We ran DFT (LDA) on HfMnPd6 (space group #123) and found that its magnetic moment is 0.5 μB/atom.

When Hf2CrN (space group #194) is calculated with PET-OMat-S (machine-learned potential) (remark: not the ground state), the lowest optical phonon at the zone centre (negative if imaginary) is 39.14 cm⁻¹.

When LaRuSbO6 (space group #149) is calculated with DFT (PBEsol), the lowest optical phonon at the zone centre (negative if imaginary) is 121.5 cm⁻¹.

We ran r²SCAN+rVV10 on IrNi3Cu4 (space group #35) and found that its volume is 11 Å³/atom.

When BaRhO6Br (space group #149) is calculated with PBEsol+DMFT, the largest lasting moment of a d shell in the paramagnet is 0.045 μB and the largest instantaneous moment of a d shell is 1.178 μB.

When TmInTe2 (space group #166) is calculated with DFT (PBEsol), the density of states within about 0.2 eV of the Fermi level is 2.713 states/eV per atom, the mean Fermi velocity is 0.715 10⁵ m/s, the spin polarisation near the Fermi level is -85.12 % and the largest spin moment on one atom is 1.394 μB.

When Ni9ZnSn2 (space group #123) is calculated with DFT (r2SCAN), the formation energy is -0.1 eV/atom.

We ran DFT (PBEsol) on IrNi3Cu2 (space group #164) and found that its transverse speed of sound in a polycrystal is 2.790 km/s and its elastic Debye temperature is 413.8 K.

When C2H6Se6 (space group #14) (-1.5% [010] uniaxial strain) is calculated with r²SCAN+D3(BJ)+SOC, the volume is 18 Å³/atom.

We ran DFT (r2SCAN) on Ni3Ag2IrCu9 (space group #8) (remark: doubtful) and found that its formation energy is 0.2 eV/atom.

We ran HISS on orthorhombic SrCuO2 (+2% [010] uniaxial strain) and found that its volume is 14 Å³/atom.

When PuGa3 (space group #221) is calculated with TM, the volume is 18 Å³/atom.

We ran DFT (LDA) on InIrF6 (space group #148) and found that its calculated smallest direct gap is 1.304 eV.

We ran rVV10 on Ir2RhCo4Ni (space group P4/mmm) (remark: doubtful; without LO-TO splitting) and found that its highest zone-center phonon is 247 cm-1.

We ran PBEsol+DMFT on AlB2-type chromium diboride (space group #191) and found that its largest lasting moment of a d shell in the paramagnet is 1.044 μB, its largest instantaneous moment of a d shell is 2.142 μB and its mass enhancement of the quasiparticles is 2.538.

When Na2ScRuO6 (space group #225) is calculated with MACE-MPA-0 (machine-learned potential), the lowest optical phonon at the zone centre (negative if imaginary) is -103.1 cm⁻¹.

When unstrained C14H14N4O4 (P-1) is measured, the volume is 9.93 Å³/atom (298 K, diffraction). We ran HSE06+D3 on C14H14N4O4 (space group #2) ((100) biaxial strain, ε = +3%) and found that its volume is 10 Å³/atom.

We ran SOGGA on Ti4IrNi3 (space group R-3m) (-0.8% biaxial strain in the (0001) plane) and found that its volume is 13 Å³/atom.

We ran DFT (LDA) on Bi2CuAgO4 (space group P-6m2) and found that its volume is 18 Å³/atom.

We ran TM on TiGa4 (space group #229) (remark: doubtful: it includes the strain energy of another functional's geometry) and found that its formation energy is 0.1 eV/atom.

When Ba3Bi2O7 (space group #139) is calculated with DFT (r2SCAN), the formation energy is -2.2 eV/atom.

We ran mTASK on Y2SiCrO8 (space group #82) (under 6 GPa pressure) and found that its calculated smallest direct gap is 1.275 eV.

When α-nickel molybdate ((001) biaxial strain, ε = +2.4%) is calculated with r²SCAN+rVV10 (remark: doubtful), the electron effective mass is 1.88 m_e.

When UPt4B (space group P6/mmm) (+1% biaxial strain in the (11-20) plane) is calculated with DFT (LDA), the density of states within about 0.4 eV of the Fermi level is 1.519 states/eV per atom, the spin polarisation near the Fermi level is 75.29 %, the largest spin moment on one atom is 1.984 μB and the mean in-plane stress, positive in tension is 4.224 GPa.

When Zn2Sb2O7 (space group #12) is calculated with r²SCAN50, the calculated band gap is 6.9 eV.

We ran DFT (r2SCAN) on Mg3IrAu2 (space group #123) and found that its bulk modulus is 109 GPa.

When La2InTe (space group Imma) is calculated with MACE-MPA-0 (machine-learned potential), the transverse speed of sound in a polycrystal is 1.573 km/s and the elastic Debye temperature is 160.3 K.

We ran LC-ωPBE on oxygen (space group #92) (under 2 GPa pressure) and found that its magnetic moment is 1.0 μB/atom.

When lead tetraiodide (space group #121) is calculated with N12-SX, the calculated band gap is 1.2 eV.

When MnSb4Se7 (space group #12) (120° spiral spin structure) is calculated with DFT (PBEsol), the mean distance to the nearest neighbour is 2.689 Å.

We ran GLLB-SC on Tl2TeCl4Br2 (space group #139) and found that its hole mass (harmonic mean over directions) is 1.821 m_e.

When Al2B2P3Sb (space group P3m1) is calculated with PET-OMAD-S (machine-learned potential) (remark: without LO-TO splitting), the highest zone-center phonon is 735 cm-1.